Computed values

1. orthorhombic Ge2ON2 (space group Cmc21): r²SCAN volume 13.9 Å³/atom; vs measured: volume = 13.68 Å³/atom (diffraction)
2. Gd2S3-type Sc2O3, ISPIN = 1: r²SCAN volume 10.3 Å³/atom; vs measured: Sc2O3 (Ia-3): volume = 11.96 Å³/atom (diffraction)
3. La3ScO6 (space group Ia-3): r²SCAN volume 16.6 Å³/atom
4. orthorhombic iridium hafnium silicide (Ir2HfSi) (space group Pnma): r²SCAN volume 15.3 Å³/atom